Formula  Symmetry  Case  Method  Result  observed
trigonal Pd2LaSrAs2  P-3m1  -  r²SCAN  density of states within about 0.2 eV of the Fermi energy 0.238 states/eV per atom; intraband plasma frequency ωp (isotropic average) 3.554 eV; in-plane Drude plasma frequency 4.337 eV; unscreened plasma frequency along c 0.523 eV; direction-averaged resistivity scaling figure of merit (ρ0λ) 27.17 10⁻¹⁶ Ω m²; ρλ perpendicular to the c-axis 18.24 10⁻¹⁶ Ω m²  -
ScRhPt2  P4/mmm  -1% uniaxial strain along [100]  optB88-vdW  density of states within about 0.2 eV of the Fermi energy 0.894 states/eV per atom; mean Fermi velocity ⟨vF⟩ 4.058 10⁵ m/s; E_strain 0.958 meV per atom; uniaxial tensile stress (negative in compression) -1.944 GPa  -
CaGa3Al  I4mm  -  GGA-PBEsol  density of states within about 0.2 eV of the Fermi energy 0.202 states/eV per atom; intraband plasma frequency ωp (isotropic average) 4.718 eV; in-plane Drude plasma frequency 5.436 eV; unscreened plasma frequency along c 2.773 eV; direction-averaged resistivity scaling figure of merit (ρ0λ) 22.59 10⁻¹⁶ Ω m²; ρλ perpendicular to the c-axis 17.52 10⁻¹⁶ Ω m²  -
MnSb2  Pnnm  -  optB86b-vdW  density of states within about 0.2 eV of the Fermi energy 0.463 states/eV per atom; spin polarization near the Fermi level -66.51 %; largest on-site spin moment 1.083 Bohr magnetons  ordered moment = 2.7 μB (for Mn, 4 K, powder neutron diffraction)
SrAu2Si2  I4/mmm  -  optPBE-vdW  density of states within about 0.2 eV of the Fermi energy 0.322 states/eV per atom  -
monoclinic CoZr2Si2  C2/m  ε_[100] = -2%, uniaxial  AM05  density of states within about 0.2 eV of the Fermi energy 0.699 states/eV per atom  -
tetragonal NbHf3CN3  P4/mmm  -  GGA-PBEsol  density of states within about 0.2 eV of the Fermi energy 0.326 states/eV per atom; G_Hill 179.7 GPa; Hill-averaged Young's modulus 445.7 GPa; C11 528.3 GPa; C12 248.7 GPa; C13 101.0 GPa  -
TiTe2  P63mc  +4.5% biaxial strain in the (0001) plane, other dimensions held  HSE06+D3(BJ)  density of states within about 0.2 eV of the Fermi energy 0.332 states/eV per atom; E_strain 30.52 meV per atom; average in-plane stress (tensile positive) 4.272 GPa  -
hexagonal CuPdLa2Ge2  P-6m2  at a pressure of 6 GPa  r²SCAN  density of states within about 0.2 eV of the Fermi energy 0.581 states/eV per atom  -
BaMgCu  P4/nmm  on the lattice of BaMgAu  GGA-PBEsol  density of states within about 0.2 eV of the Fermi energy 0.799 states/eV per atom  -
hexagonal CuPt5  P-62m  -  LDA  density of states within about 0.2 eV of the Fermi energy 1.585 states/eV per atom  -
L12 InPt3  Pm-3m  +2.25% strain along the [111] axis, no transverse cell relaxation  rev-vdW-DF2  density of states within about 0.2 eV of the Fermi energy 0.806 states/eV per atom; mean Fermi velocity ⟨vF⟩ 3.777 10⁵ m/s; E_strain 7.653 meV per atom; uniaxial tensile stress (negative in compression) 6.578 GPa  -
Zr2Pt3Al  R-3m  -  HSE12s+SOC  density of states within about 0.2 eV of the Fermi energy 0.673 states/eV per atom  -
tetragonal ZnIr2V  P4/mmm  at a pressure of 2 GPa  TM  density of states within about 0.2 eV of the Fermi energy 0.745 states/eV per atom; mean Fermi velocity ⟨vF⟩ 4.987 10⁵ m/s  -
orthorhombic CuNb  Cmcm  -  LDA  density of states within about 0.2 eV of the Fermi energy 0.685 states/eV per atom  -
orthorhombic cobalt monoboride (CoB)  Pnma  +3% biaxial strain parallel to (010), zero out-of-plane strain  TM  density of states within about 0.2 eV of the Fermi energy 0.313 states/eV per atom; E_strain 29.18 meV per atom; average in-plane stress (tensile positive) 19.33 GPa  -
In3Ga2AsBi4  Imm2  -  optB88-vdW  density of states within about 0.2 eV of the Fermi energy 0.125 states/eV per atom  -
tetragonal NbV4C4  I4/m  -  LDA  density of states within about 0.2 eV of the Fermi energy 0.701 states/eV per atom  -
orthorhombic GaTiSi  Cmcm  ε_biax = -1.2% in the (001) plane  r²SCAN  density of states within about 0.2 eV of the Fermi energy 0.477 states/eV per atom; E_strain 3.110 meV per atom; average in-plane stress (tensile positive) -2.991 GPa  -
tetragonal SnPd5Se2  I4/mmm  +3% biaxial strain parallel to (001), zero out-of-plane strain  r2SCAN+D3(BJ)-ATM  density of states within about 0.2 eV of the Fermi energy 0.505 states/eV per atom; average in-plane stress (tensile positive) 3.272 GPa  -
cubic SnGaPd  F-43m  -  GGA-PBEsol  density of states within about 0.2 eV of the Fermi energy 0.348 states/eV per atom; mean Fermi velocity ⟨vF⟩ 10.39 10⁵ m/s; G_Hill 23.78 GPa; Hill-averaged Young's modulus 66.00 GPa; C11 124.7 GPa; C12 84.37 GPa  -
MgZrIrCo  F-43m  +3% biaxial strain in the (110) plane, other dimensions held  GGA-PBEsol  density of states within about 0.2 eV of the Fermi energy 0.387 states/eV per atom; mean Fermi velocity ⟨vF⟩ 3.188 10⁵ m/s; E_strain 30.69 meV per atom; average in-plane stress (tensile positive) 9.949 GPa  -
tetragonal AlGaMn  P42/mmc  -  r²SCAN  density of states within about 0.2 eV of the Fermi energy 0.399 states/eV per atom; spin polarization near the Fermi level -11.89 %; largest on-site spin moment 2.390 Bohr magnetons  -
tetragonal InPd5Ge  P4/mmm  -  HSE  density of states within about 0.2 eV of the Fermi energy 0.238 states/eV per atom  -